Crystal  Symmetry  System  Theory  Result  observed
Fe4Ir  I4/m  (100) facet  DFT-r2SCAN  γ_surf 2.5 J m⁻²  -
YBeGaO4  P2_1/m  treated as non-magnetic  DFT-r2SCAN  mass density 5.32 g/cm3; crystal binding energy relative to isolated atoms 6.02 eV per atom  -
NaCl-type SrTe  -  -  r²SCAN+rVV10  formation enthalpy -2.0 eV per atom  -
YMgRh2IrZn  Cmc2_1  -  the RPA on the bulk modulus (on r²SCAN's orbitals)  random phase approximation (RPA) bulk modulus B 146 GPa  -
SrAu4S3  C2/m  -  DFT-r2SCAN  mass density 7.86 g/cm3; energy relative to competing phases 67 meV atom⁻¹; crystal binding energy relative to isolated atoms 3.68 eV per atom  -
CoNi5  P-62m  -  DFT-r2SCAN  bulk modulus B0 225 GPa  -
Cd2(SeO3)(SeO4)  Cm  (201) facet  DFT-r2SCAN  γ_surf 0.3 J m⁻²  -
YFe2OsB2  R-3m  -  DFT-r2SCAN  atomic volume 12 Å³ per atom  -
rock-salt BaS  Fm-3m  -  DFT-r2SCAN  formation enthalpy -2.4 eV per atom  formation enthalpy -111.2 kcal/mol (291 K)
Ag3SbO3  P-62m  -  r²SCAN+rVV10  formation enthalpy -0.8 eV per atom  -
RbLuCl3  P6_3/mmc  -  HSEsol  net magnetization 0.0 μ_B/atom  -
alpha-Al2O3  R-3c  -  the RPA on the bulk modulus (on r²SCAN's orbitals)  random phase approximation (RPA) bulk modulus B 258 GPa  bulk modulus 254 GPa (corundum, polycrystal, 298 K)
Mn2GaN  P6_3/mmc  -  DFT-PBEsol  formation enthalpy -0.4 eV per atom  -
Sr5Ca2Hf7(BO3)14  P-1  -  PBE0  calculated energy gap including spin-orbit interaction 7.83 eV; mass density 5.15 g/cm3; energy relative to competing phases 4 meV atom⁻¹  -
In5C3  P-3m1  -  DFT-r2SCAN  formation enthalpy 0.9 eV per atom  -
HgMn2Te2  I4/mmm  -  DFT-HSE06  calculated smallest valence-to-conduction band separation at the same k-point 2.06 eV; calculated energy gap including spin-orbit interaction 1.47 eV  -
Cs2Ti2NbTe5  P-6m2  -  DFT-r2SCAN  atomic volume 31 Å³ per atom  -
Mo4O5  I41/amd  -  DFT-r2SCAN  bulk modulus B0 156 GPa  -
Ca2La3Fe2Nb2P2N7  I4/mmm  -  DFT-r2SCAN  elastic shear modulus 65 GPa; elastic modulus (E) 164 GPa  -
GeV4O8  F-43m  -  DFT-r2SCAN  mass density 4.81 g/cm3; energy relative to competing phases 119 meV atom⁻¹; crystal binding energy relative to isolated atoms 5.84 eV per atom  -
CoIn2  Fddd  -  DFT-r2SCAN  atomic volume 18 Å³ per atom  volume 18.46 Å³/atom (diffraction)
Y2Cu3As4  P4/nmm  -  r²SCAN+rVV10  net magnetization 0.0 μ_B/atom  -
Mg2(CH2O2N)(BO3)  Ama2  (110) surface  r²SCAN+rVV10  E_vac − E_VBM 6.1 eV  -
Be3(BO3)(CO3)(OH)  P1  -  a learned potential, quasi-harmonic to first order, on a structure that the potential relaxed and DFT didn't  average linear thermal expansion coefficient at 300 K (machine-learning potential) 4.0 ppm/°C; mean αL (ML potential, 300–1000 K) 6.7 ppm/°C; thermodynamic Grüneisen parameter at 300 K computed with a machine-learned interatomic potential 0.50; thermal pressure coefficient at 300 K from a machine-learning potential 1.18 MPa/K  -
Zn3FeO4  P-4m2  -  r²SCAN+U  atomic volume 12 Å³ per atom  -
IrPtSnSiSb  Pc  treated as non-magnetic  r²SCAN+rVV10  mass density 11.14 g/cm3; crystal binding energy relative to isolated atoms 5.51 eV per atom; D(EF) 0.28 per eV per atom  -
Zn5CN2  P2221  -  r²SCAN+rVV10  atomic volume 13 Å³ per atom  -
CaMnO2  C2/c  -  r²SCAN+U  atomic volume 12 Å³ per atom  -
Mn5C2  C2/c  -  DFT-r2SCAN  maximum magnetic moment on an individual atom 3.01 μ_B; saturation magnetic polarisation Js 0.20 T; magnitude of the spin polarization at the Fermi level 13 %; ferromagnetic stabilization energy relative to the lowest competing magnetic order -97 meV per magnetic atom  -
Mn2BeAs2  P4_2/nmc  -  DFT-r2SCAN  elastic shear modulus 43 GPa; elastic modulus (E) 105 GPa  -
FeIn2Te4  Cm  -  DFT-r2SCAN  mass density 5.47 g/cm3; energy relative to competing phases 57 meV atom⁻¹; crystal binding energy relative to isolated atoms 2.95 eV per atom  -
MnFe(PO4)2  Pmc2_1  -  r²SCAN+U  mass density 3.65 g/cm3; energy relative to competing phases 11 meV atom⁻¹  -